Simulation summary

Q: What does PBEsol give for PdNi₄Ag (space group F4̄3m)?
A: The formation enthalpy is 0.11 eV per atom.

Task: estimate the MS-PBEl result for chalcopyrite ZnGeP₂.
Answer: computed E_g 1.56 eV
In the lab, ZnGeP2 (I-42d) shows a band gap of 2.0 eV (single crystal, absorption edge and electroreflectance).